DFT results

| Formula | Space group | Case | Method | Computed energy gap [eV] | experiment |
|---|---|---|---|---|---|
| V-Fe-W compound V4Fe3W | No. 229 | - | DFT-PBEsol | 0.00 | - |
| Ag2 Se2 Sn1 Te1 | No. 36 | - | DFT-HSE06 | 0.76 | - |
| lithium oxide LiO | No. 136 | - | DFT-HSE06 | 5.49 | LiO (P63/mmc): optical gap 3.0 eV (powder, 295 K, UV/Vis diffuse reflectance) |
| Hf-V-Sn compound HfVSn | No. 139 | - | HSE03 | 0.00 | - |
| Au3AsTe4 | I-42m | +2.25% biaxial strain in the (001) plane | DFT-r2SCAN | 0.00 | - |
| chromium germanide CrGe2 | No. 180 | - | DFT (LDA) | 0.19 | - |
| BaSrBi2S5 | Cm | +2.4% shear strain between [100] and [010] | DFT-HSE06 | 2.01 | - |
| D1a WNi4 | - | - | AM05 | 0.00 | - |